crystal  symmetry  case  theory  remark  top zone-centre optical mode [cm^-1]  experiment
coesite (silica)  -  -  PBEsol  without LO-TO splitting  1195  SiO2 (P42/mnm): highest zone-centre phonon 966.2 cm⁻¹ (Raman)
1T-hafnium diselenide  -  +1% isotropic strain within the (0001) plane  vdW-DF2  without LO-TO splitting  191  -
cubic BaF2  Fm-3m  -  r2SCAN+rVV10  without LO-TO splitting  258  highest zone-centre phonon 240.9 cm⁻¹ (fluorite, single crystal, 300 K, Raman spectroscopy)
ordered Mg₀.₅Hg₀.₅S  R3m, No. 160  -  PBEsol  without LO-TO splitting  328  -
WS2  -  sheet, +3% biaxial strain in its plane  PET-OMAD-S (machine-learned potential)  without LO-TO splitting  416  -
Ag₂PdBr₄  P4/mmm, No. 123  -  PBEsol  without LO-TO splitting  272  -
lead tungstate  I4₁/amd, No. 141  -  r2SCAN  without LO-TO splitting  954  PbWO4 (scheelite, I41/a): highest zone-centre phonon 905 cm⁻¹ (single crystal, Raman, Ag mode)
WMoSi4  P2  -  PBEsol  without LO-TO splitting  452  -
PbGe3  R3m  -  PET-OMAD-S (machine-learned potential)  without LO-TO splitting  246  -
ordered Hf₀.₂₅Ti₀.₇₅O₂  I4̄2m, No. 121  in the HfZr₃O₈ lattice  PBEsol  without LO-TO splitting  717  -
ordered Hf₀.₂₅Zr₀.₇₅O₂  I4̄2m, No. 121  under 12 GPa pressure  r2SCAN  without LO-TO splitting  731  -
ruthenium monosilicide  P2₁3, No. 198  in the CoSi lattice  SevenNet-0 (machine-learned potential)  without LO-TO splitting  515  -